Computed values

In the lab, ZnGa2Se4 (I-4) shows a band gap of 2.2 eV (defect chalcopyrite, 298 K, approximate). At the G0W0 from HSE06 level, defect chalcopyrite ZnGa2Se4 [I-4] (on the r2SCAN structure) shows a theoretical direct band gap of 3.10 eV.
When NdScO3 (Pnma) is measured, the optical gap is 5.52 eV (extrapolated as a direct edge, at an unstated temperature, by spectroscopic ellipsometry, on a film). According to r2SCAN+D4, NdScO3 [Pnma] (remark: 4f levels left out) has a theoretical direct band gap of 4.94 eV.
At the r2SCAN+rVV10 level, eulytite (Bi4Si3O12) shows a binding energy per atom relative to free atoms of 5.32 eV atom⁻¹.
When Ni3S2 (R32) is measured, the formation enthalpy is -216.31 kJ/mol (298 K). At the PET-OMat (a learned potential that was trained on PBE), at its own relaxed structure and not DFT's level, Ni3S2 [R32] shows a formation energy of -0.35 eV atom⁻¹.
According to HSE06+D3, PbVO3Cl [Pnma] has a formation energy of -1.93 eV atom⁻¹.
According to G0W0 from r2SCAN, plus r2SCAN's shift by spin-orbit coupling, SrSn2Se4 [Fdd2] (geometry: r2SCAN-rVV10) (remark: it relaxed far from the starting structure) has a theoretical direct band gap of 2.24 eV.
At the PBEsol level, Cs2SnP2Se6 [P2_1/c] shows a formation energy of -0.60 eV atom⁻¹.
In experiments on TiS2 (P-3m1), the volume is 18.96 Å³/atom (diffraction). At the MACE-MPA-0 (a learned potential that was trained on PBE), at its own relaxed structure and not DFT's level, 1T-TiS2 [P-3m1] shows a V/N of 20.9 Å3/atom.
According to HSE06+D3, skutterudite CoAs3 [Im-3] has a formation energy of -0.33 eV atom⁻¹.
In experiments on Ho (P63/mmc), a = 3.58, c = 5.62 Å (hcp, 298 K). According to RPBE, hcp Ho has a unit cell dimension a of 3.654 Å and a lattice constant c of 5.674 Å.
Experiment gives Ca2MgSi2O7 (P-421m) a C11 of 175 GPa (295 K, piezoelectric resonance) and a C13 of 66 GPa (295 K, piezoelectric resonance). According to MS2, Ca2MgSi2O7 [P-42_1m] has an isotropic shear modulus of 39.2 GPa, an aggregate Young's modulus of 103 GPa, a ν (polycrystalline) of 0.320, an elastic constant C11 of 156 GPa, an elastic constant C12 of 87.5 GPa and an elastic constant C13 of 53.8 GPa.
According to mBJ, tetragonal TlInTe2 [I4/mcm] (geometry: r2SCAN-rVV10) has a theoretical direct band gap of 1.09 eV.
Experimentally, LaRu4Sb12 (Im-3) has a bulk modulus of 98 GPa. At the r2SCAN+rVV10 level, LaRu4Sb12 [Im-3] shows a bulk modulus K of 108 GPa.
According to HSE06 with spin-orbit coupling, rhombohedral CsGeCl3 [R3m] (on the r2SCAN+rVV10 structure) has a theoretical energy gap of 2.34 eV.
Experimentally, Fe2MnSi (Fm-3m) has a volume of 10.92 Å³/atom (diffraction). At the rVV10 level, L21 Fe2MnSi shows a V/N of 11.0 Å3/atom.
Experiment gives CrCl2 (Pnnm) an ordered moment of 3.86 μB (distorted rutile, for Cr). At the PBE0 level, CrCl2 [Pnnm] shows a spin moment of chromium of 3.44 μ_B.
Experimentally, NdFeO3 (Pnma) has an optical gap of 2.06 eV (orthorhombic). According to CAM-B3LYP, NdFeO3 [Pnma] (on the r2SCAN+U structure) (remark: 4f levels left out) has a theoretical direct band gap of 6.72 eV.
According to r2SCAN0, RbBa2P5O15 [Pc] has a formation energy of -2.73 eV atom⁻¹.
In experiments on MgB4 (Pnma), the formation enthalpy is -25.1 kcal/mol (298 K, high-temperature equilibrium). At the r2SCANh level, MgB4 [Pnma] shows a formation energy of -0.17 eV atom⁻¹.
At the MS2 level, hcp Y shows a spin moment of yttrium of 0.34 μ_B.
According to rev-vdW-DF2, Heusler Rh2MnGe [Fm-3m] has a spin moment of rhodium of 0.00 μ_B and a spin moment of manganese of 3.49 μ_B.
According to AM05, V2GeC [P6_3/mmc] has an isotropic shear modulus of 113 GPa, an aggregate Young's modulus of 286 GPa, a ν (polycrystalline) of 0.261, an elastic constant C11 of 319 GPa, an elastic constant C12 of 129 GPa and an elastic constant C13 of 147 GPa.
Experimentally, LaC2 (I4/mmm) has a volume of 16.95 Å³/atom (diffraction). At the revPBE level, tetragonal LaC2 shows a V/N of 17.4 Å3/atom.
According to BLYP, LuNi2B2C [I4/mmm] has a magnetic moment of 0.00 μB per atom.
Experiment gives ScB2 (P6/mmm) a volume of 10.08 Å³/atom (diffraction). At the vdW-DF2 level, AlB2-type ScB2 shows a V/N of 10.3 Å3/atom.
In experiments on CaMg2 (P63/mmc), the formation enthalpy is -39.4 kJ/mol (Laves phase, 298 K, acid solution calorimetry). According to PET-OMat (a learned potential that was trained on PBE), at its own relaxed structure and not DFT's, hexagonal Laves phase CaMg2 has a formation energy of -0.11 eV atom⁻¹.
As measured, Mg (P63/mmc) has a shear modulus of 17.4 GPa (hcp), a Young's modulus of 44 GPa (tensile), a Poisson's ratio of 0.28 (hcp, 298 K), a C11 of 59 GPa (hexagonal, single crystal, 298 K, adiabatic), a C12 of 26 GPa (hexagonal, single crystal) and a C13 of 21.7 GPa. At the LDA level, hexagonal close-packed Mg shows an isotropic shear modulus of 19.9 GPa, an aggregate Young's modulus of 51.2 GPa, a ν (polycrystalline) of 0.287, an elastic constant C11 of 67.0 GPa, an elastic constant C12 of 30.4 GPa and an elastic constant C13 of 23.5 GPa.
At the BEEF-vdW level, MgIn2S4 [Imma] shows a unit cell dimension a of 7.751 Å, a cell length b of 7.673 Å and a lattice constant c of 10.851 Å.
At the r2SCAN+rVV10 level, orthorhombic PtSi shows a binding energy per atom relative to free atoms of 6.15 eV atom⁻¹.
Experiment gives CsSCN (Pnma) a = 7.978, b = 6.332, c = 8.332 Å (diffraction, on the paper's own axes). At the BEEF-vdW level, CsSCN [Pnma] shows a unit cell dimension a of 8.311 Å, a cell length b of 6.574 Å and a lattice constant c of 8.621 Å.
As measured, Tc (P63/mmc) has a volume of 14.30 Å³/atom (diffraction). At the HSEsol level, hexagonal close-packed Tc shows a V/N of 13.7 Å3/atom.
Experiment gives VAu2 (Cmcm) a volume of 15.93 Å³/atom (diffraction). According to LAK, VAu2 [Cmcm] has a V/N of 18.0 Å3/atom.